First-principles data

Compound, Symmetry, System, Functional, Remark, Result, experimental value
MoPtSe4, P-6m2, -, r2SCAN+rVV10, -, "near-Fermi-level density of states (DOS, window half-width ≈ 0.2 eV) 0.540 states/eV per atom", -
HfSnO4, Pmma, -4.5% biaxial strain in the (100) plane, r2SCAN+D3(BJ)-ATM, -, electron effective mass 0.74 m_e, -
LiAuF₆, R3̄, -1.6% biaxial strain in the (0001) plane, PBEsol, -, volume per atom 12.4 Å³ per atom, -
CaZnO₂, I4₁/amd, -, LDA, -, computed energy band gap 2.46 eV, -
PbSb, Fm3̄m, -, PBEsol, -, computed energy band gap 0.00 eV, "PbSb (phase not stated): band gap 0 eV (a metal, no gap)"
AgCu₂Sn, P6̄m2, +1.6% biaxial strain in the (0001) plane, r2SCAN, -, unit cell dimension a 4.183 Å; unit cell dimension c 4.775 Å; mass density 8.116 g/cm^3; mean nearest-neighbour distance 2.539 Å; shortest Cu nearest-neighbour distance 2.384 Å; distance from Cu to its farthest first-shell neighbor 2.695 Å, -
InScSi₂O₇, C2, -, PBEsol, -, ΔHf -2.81 eV/atom, -
CoCu₃, Pm3̄m, -, r2SCAN, -, "near-Fermi-level density of states (DOS, window half-width ≈ 0.2 eV) 0.428 states/eV per atom; mean Fermi velocity ⟨vF⟩ 5.031 10⁵ m/s; degree of spin polarisation around EF -43.46 %; max. atomic spin moment ms 1.740 Bohr magnetons", -
InAlO3, R-3c, on the lattice of LaAlO3, PBE+D3(BJ), -, softest optical mode frequency at q = 0 (negative if unstable) -124.2 cm^-1, -
Pb₃Zr₂SnO₉, Pm, -, PBEsol, doubtful: it relaxed to a cell whose proportions differ from the given one's by over 8%, electron effective mass 0.38 m_e, -
IrCo₂NiAl₄, Pmmm, -0.75% biaxial strain in the (001) plane, r2SCAN, doubtful, strain energy per atom 1.317 meV/atom; mean biaxial stress (tension positive) -2.256 GPa, -
PdPtGeSi, Pm, +2% biaxial strain in the (001) plane, PBEsol, -, "near-Fermi-level density of states (DOS, window half-width ≈ 0.2 eV) 0.239 states/eV per atom; strain energy per atom 8.399 meV/atom; mean biaxial stress (tension positive) 4.309 GPa", -
wurtzite InN, P6₃mc, -, PW91, doubtful, isotropic shear modulus μ (Hill approximation) 50.18 GPa; isotropic Young's modulus in the Voigt–Reuss–Hill (VRH) scheme 131.4 GPa; elastic stiffness constant C11 186.8 GPa; elastic stiffness constant C12 86.72 GPa; elastic stiffness constant C13 73.62 GPa; elastic stiffness constant C33 193.2 GPa, "C12 104 GPa (wurtzite, 300 K); InN (P63mc): C11 225 GPa (film, grazing-incidence inelastic x-ray scattering), C13 108 GPa (film, grazing-incidence inelastic x-ray scattering), C33 265 GPa (film, grazing-incidence inelastic x-ray scattering)"
As₄Se₄BrClI₂, -, "sheet, +0.75% uniaxial strain along a shortest lattice vector", PBEsol, -, directionally averaged hole effective mass (harmonic mean) 1.027 m_e; strain energy per atom 0.269 meV/atom; uniaxial stress (tension positive) 0.405 N/m, -
Ag2AuBr3, P-3m1, -, PBEsol, -, unit cell dimension a 4.029 Å; unit cell dimension c 9.719 Å; mass density 7.929 g/cm^3; mean nearest-neighbour distance 2.832 Å, -
PbSiAs2, R3m, -, rVV10, -, unit cell dimension a 3.965 Å; unit cell dimension c 26.35 Å; mass density 5.350 g/cm^3; mean nearest-neighbour distance 2.507 Å, -
wurtzite MgO, -, -, LDA, -, directionally averaged hole effective mass (harmonic mean) 0.974 m_e, -
CsW₂N₆, Fd3̄m, at 10 GPa, PBE, -, "near-Fermi-level density of states (DOS, window half-width ≈ 0.4 eV) 0.925 states/eV per atom", -
Ba₂AlTaO₆, P4/mmm, -, PET-OMat-S (machine-learned potential), -, volume per atom 13.2 Å³ per atom, -
Al8As7Sb, Pm, -, r2SCAN, -, shortest Sb nearest-neighbour distance 2.596 Å; distance from Sb to its farthest first-shell neighbor 2.637 Å, -
Bi₂Sb₂Se₃Te₃, Cm, at 3 GPa, vdW-DF-C09, -, volume per atom 28.8 Å³ per atom, -
InS, P-6m2, -, CHGNet 0.3.0+D3(BJ) (machine-learned potential), -, volume per atom 26.1 Å³ per atom, InS (Pnnm): volume 23.29 Å³/atom (diffraction)
RbLiSO, P3m1, -, revPBE, -, electron effective mass 1.01 m_e, -
CdP₂, P2₁/c, -, r2SCAN, -, electron effective mass 0.24 m_e, -
high-temperature tetragonal La₂CuO₄, -, +3.6% biaxial strain in the (110) plane, PBE, -, volume per atom 14.2 Å³ per atom, unstrained La2CuO4 (Cmce): volume 13.58 Å³/atom (diffraction)
CsSnI₂Br perovskite, P4/mmm, -0.75% uniaxial strain along [100], PET-MAD-S 1.6 (machine-learned potential), -, softest optical mode frequency at q = 0 (negative if unstable) 11.64 cm^-1, -
CuAu-I ordered InGaAs2, P-4m2, +0.75% biaxial strain in the (001) plane, PBE, -, volume per atom 26.8 Å³ per atom, -
Mn₄Co₄CN, P4/mmm, at 1.5 GPa, PBE, -, N(EF) 1.038 states/eV per atom; degree of spin polarisation around EF -32.04 %; max. atomic spin moment ms 2.069 Bohr magnetons, -
TiSn3S7Se, P3m1, -0.8% uniaxial strain along [1-100], PBE+D3(BJ), -, strain energy per atom 0.411 meV/atom; uniaxial tensile stress (negative in compression) -0.858 GPa, -
open-framework Si (Si24), Cmcm, at 6 GPa, PBE, -, unit cell dimension a 3.763 Å; cell parameter along the b axis 10.57 Å; unit cell dimension c 12.41 Å; mass density 2.268 g/cm^3; mean nearest-neighbour distance 2.300 Å; shortest Si nearest-neighbour distance 2.297 Å, "Si (Cmcm): a = 3.815, b = 10.684, c = 12.628 Å (single crystal, 100 K, single-crystal X-ray diffraction, on the paper's own axes); Si (Si24, Cmcm) at ambient pressure: density 2.163 g/cm³"
Ag2ZnC4N4S4, C2/c, "+1.5% uniaxial strain along [100], other dimensions held", PBEsol, -, electron effective mass 1.24 m_e, -
kesterite-type Cu₂ZnGeTe₄, -, -1.6% biaxial strain in the (001) plane, r2SCAN, -, unit cell dimension a 5.925 Å; unit cell dimension c 12.20 Å; mass density 6.011 g/cm^3; mean nearest-neighbour distance 2.568 Å; shortest Zn nearest-neighbour distance 2.626 Å; distance from Zn to its farthest first-shell neighbor 2.626 Å, "unstrained Cu2ZnGeTe4 (stannite, I-42m): density 6.067 g/cm³ (300 K, X-ray)"